Computed values

Calculations on ScBa2LiO4 (P4/mmm) with DFT (r2SCAN) yield a calculated VBM–CBM gap of 2.33 eV.
With hybrid DFT (HSE06), we obtain for Ag3BaRa2P3 (P-62m) a calculated VBM–CBM gap of 0.57 eV.
With DFT-PBE, we obtain for γ-Si3N4 a calculated VBM–CBM gap of 3.34 eV. As measured, Si3N4 (Fd-3m) has a band gap of 5.05 eV.
Calculations on Al2Nb6O11 (P-3m1) with DFT-PBE yield a calculated VBM–CBM gap of 0.76 eV.
Calculations on CaBiO3 (R3) with r2SCANh yield a calculated VBM–CBM gap of 1.86 eV.
With hybrid DFT (HSE06), we obtain for InTlS2-II a calculated VBM–CBM gap of 1.24 eV. When InTlS2 (C2/c) is measured, the band gap is 2.2 eV (indirect).
Calculations on BeHgF4 (Fddd) with hybrid DFT (HSE06) yield a calculated VBM–CBM gap of 5.16 eV.
With r2SCAN+rVV10, we obtain for BOF (P212121) a calculated VBM–CBM gap of 7.43 eV.
With PBE0, we obtain for BaSiF6 (R-3m) a calculated VBM–CBM gap of 10.82 eV.
With HSEsol, we obtain for AgGaSiS4 (I-4) a calculated VBM–CBM gap of 3.58 eV.
With GW (G₀W₀@HSE06), we obtain for CaO2 (Immm) (start: HSE06) a calculated VBM–CBM gap of 6.09 eV.
With HSEsol, we obtain for NbTl3S4 (I-43m) a calculated VBM–CBM gap of 3.04 eV. When it is measured, the optical gap is 2.5 eV (optical transmittance edge).